Computed values

YCuZn5 (#123) by r2SCAN → volume 17 Å³ per atom
PdNiGe2 (Pmc21) by r2SCAN → volume 15 Å³ per atom
Pt2ZnGa2 (#164) by r2SCAN+D3(BJ)-ATM+SOC → volume 16 Å³ per atom
LaSc3S4 (#221) by r2SCAN → volume 20 Å³ per atom
BaSr3Zn2 (#99) by optB88-vdW → volume 38 Å³ per atom
Ta3Ga (#59) by HSE06 → volume 17 Å³ per atom
NbRu2Mn (#225) by HSE06 → volume 15 Å³ per atom
Pb4CoCuAg2N2 (#139) by r2SCAN (remark: doubtful: two programs disagree under PBEsol) → volume 20 Å³ per atom
TiFeCoSi (#216), biaxially strained by +1.5% in the (001) plane by r2SCAN → volume 12 Å³ per atom
Ag2HgSnS4 (#121), -0.5% [001] uniaxial strain by r2SCAN+SOC → volume 25 Å³ per atom
NaLiZrSe3 (#12), biaxially strained by -1.6% in the (001) plane by HSE06 → volume 22 Å³ per atom
Hg6S3Se2Te (#115) by r2SCAN → volume 29 Å³ per atom
SrCaSb (I4/mmm), at 6 GPa by r2SCAN+rVV10 → volume 30 Å³ per atom
TiAgAl (#71) by PET-OMAD-S (machine-learned potential) → volume 16 Å³ per atom
Tl3TaSe4 (#217) by HSE06 → volume 32 Å³ per atom
ScHf4 (#87) by rev-vdW-DF2 → volume 22 Å³ per atom
L12-ordered Pt3Ni by HSE06 (remark: doubtful) → volume 14 Å³ per atom
hexagonal Li3P (#194), at 3 gigapascals by r2SCAN (remark: doubtful) → volume 14 Å³ per atom [experiment: Li3P (P63/mmc) at ambient pressure: volume 14.63 Å³/atom (167 K, diffraction)]
NaAlSeS (C2) by HSE06 → volume 24 Å³ per atom
TaCu2Al (#99) by rSCAN → volume 14 Å³ per atom
Ta5V (#65), biaxially strained by +1.5% in the (010) plane by r2SCAN → volume 18 Å³ per atom
CsKH2I4 (I422) by r2SCAN+SOC → volume 40 Å³ per atom
BaNi2Al2 (#12) by MACE-MPA-0 (machine-learned potential) → volume 21 Å³ per atom
TaRh (#123) by r2SCAN → volume 16 Å³ per atom